Computed values

Hf3Si3N8 in C2, no. 5; DFT-PBE (remark: doubtful: it includes the strain energy of another functional's geometry); formation energy: -1.18 eV per atom
Sn2WSiO8 in R3m; DFT-r2SCAN; a-axis lattice constant: 5.829 Å; c-axis lattice parameter: 32.45 Å; mass per unit volume: 3.012 g/cm^3; ⟨dNN⟩: 1.756 Å
IrNiSi4 in R-3m; DFT-PBEsol; formation energy: -0.51 eV per atom
SnSi2Ge3 in Imm2, no. 44, under uniaxial strain of -1% in the [010] direction; DFT-PBEsol; atomic volume: 23.2 Å³ per atom
In8Se7S in P3m1, +2.25% shear strain between [11-20] and [0001]; PBE+D3(BJ); CBM effective mass: 0.07 m_e
PbSrF4 in R-3m, no. 166; HSE06@PBE; theoretical band gap: 5.85 eV
BaAl2HfO6 in P4/mmm, no. 123; optB86b-vdW (remark: doubtful); directionally averaged hole effective mass (harmonic mean): 1.934 m_e
Sc5YN6 in P2/m; SevenNet-l3i5+D3(BJ) (machine-learned potential); wavenumber of the lowest-lying optical phonon at the Brillouin zone centre (negative if imaginary): 158.4 cm^-1
NbMoCN in C2, no. 5, under biaxial strain of -1% in the (001) plane; DFT-PBEsol; longest C bond length in the first coordination shell: 2.239 Å; strain component in the direction normal to (001): 0.659 %
ordered ZnS0.5Se0.5 in P3m1, no. 156, +3% equibiaxial strain in (11-20), other strain components zero; AM05; theoretical band gap: 1.04 eV
c-BAs, [001], [110] shear strain component = +1.12%; GW (G0W0 from PBE); theoretical smallest direct gap: 3.965 eV [measured: unstrained BAs (F-43m): smallest direct gap 4.12 eV (298 K, ellipsometry)]
B20 RuSi; GW (G0W0 from PBE) (remark: doubtful: the step to a band edge, which was taken from another method's bands, may not hold here); theoretical band gap: 0.38 eV [measured: band gap 0.26 eV (electrical transport)]